Computed values

We ran PBEsol on 2H-SiC [P63mc] (remark: without LO-TO splitting) and found that its maximum zone-center phonon frequency (no LO-TO splitting) is 826 1/cm. Measurements on SiC (3C (zinc blende), F-43m) find a highest zone-centre phonon of 797.5 cm⁻¹ (292 K, FTIR reflectance).
We ran PBEsol on hexagonal InN (+1.5% biaxial strain in the (0001) plane) and found that its out-of-plane strain ε_⊥ for the (0001) orientation is -1.224 %.
When CoNiGeSi [#4] is calculated with PBE, the shortest Co–X distance (X in the first shell) is 2.312 Å and the longest Co–X distance (X = first-shell neighbor) is 2.885 Å.
When Nb2Mo2S5Se3 [P3m1] is calculated with LDA (remark: doubtful), the DOS within ~0.4 eV of E_F is 0.378 states/eV per atom.
We ran SCAN on Mn3Ge [Pm-3m] and found that its DOS within ~0.2 eV of E_F is 0.845 states/eV per atom, its spin polarization around the Fermi energy is -78.33 % and its largest atomic spin magnetic moment is 2.341 μB. In the lab, Mn3Ge (D0_19, P63/mmc) shows an ordered moment of 2.4 μB (for Mn, 77 K, composition Mn3.4Ge).
We ran PBEsol on Ni6MoSi6 [P6/mmm] and found that its DOS within ~0.4 eV of E_F is 0.417 states/eV per atom.
When ordered Ge₀.₁₂₅Si₀.₈₇₅C [#156] is calculated with r2SCAN, the conduction-band effective mass is 0.34 mₑ.
We ran r2SCAN on fcc Fe [#225] (remark: not the ground state) and found that its net spin moment is 2.81 Bohr magnetons per atom. When Fe (fcc, Fm-3m) is measured, the saturation moment per atom is 2.5 μB (film, metastable fcc, epitaxial, high-spin, lattice constant 3.65 A).
We ran PBE on the lithium silver antimonide Li₂AgSb [#63] (+2.4% biaxial strain in the (001) plane) and found that its longest Sb–X distance (X = first-shell neighbor) is 3.127 Å and its out-of-plane strain ε_⊥ for the (001) orientation is -1.113 %.
We ran PBEsol on HfWSiGeO₈ [#44] (remark: doubtful) and found that its DOS within ~0.4 eV of E_F is 0.233 states/eV per atom.
We ran PBE on Si7C4Ge3 [R3m] (at 3 GPa) and found that its volume is 14.0 Å³ per atom.
When the niobium rhenium sulfide NbReS₄ [#164] is calculated with SevenNet-l3i5 (machine-learned potential) (remark: doubtful: it includes the strain energy of another functional's geometry), the enthalpy of formation is -0.63 eV/atom.